First-principles data

1. Br3 I2 In3 Tl2 (C2/m): sX-LDA theoretical band-gap energy 1.47 eV
2. B2 F10 Li3 Na1 (C2/m): evGW0@r²SCAN theoretical band-gap energy 12.79 eV
3. Ba1 Li1 Sb1 (P6_3/mmc): HSE06 hybrid DFT theoretical band-gap energy 1.29 eV
4. vacancy-ordered double perovskite Cs2TeI6: DFT-LDA theoretical band-gap energy 1.21 eV; vs observed: optical gap = 1.5 eV (powder, 300 K, UV-visible absorption onset)
5. Au1 Cu2 In2 Sb1 (R-3m): HSE06 hybrid DFT theoretical band-gap energy 0.00 eV
6. Al1 Cu3 S4 (I-42m): HSE06 hybrid DFT theoretical band-gap energy 0.00 eV
7. V2WIn (P4/mmm): HSE06 hybrid DFT theoretical band-gap energy 0.00 eV
8. In1 K1 Si1 (P-6m2): DFT-LDA (remark: doubtful: the gap is so narrow that the bands may be crossed or inverted) theoretical band-gap energy 0.06 eV
9. N2 W1 (Fd-3m), (001) biaxial strain, ε = +2.4%: DFT-LDA theoretical band-gap energy 0.60 eV
10. Se1 Si2 (Cmcm), pressurized to 2 GPa: LAK theoretical band-gap energy 0.30 eV
11. AlN (Fm-3m), -1.6% uniaxial strain along [111]: HSE06 hybrid DFT theoretical band-gap energy 6.04 eV; vs observed: unstrained AlN (2H, P63mc): band gap = 6.2 eV (direct)
12. As1 Ga2 In2 Sb3 (P3m1), +3% equibiaxial strain in (0001), other strain components zero: MS-PBEl theoretical band-gap energy 0.00 eV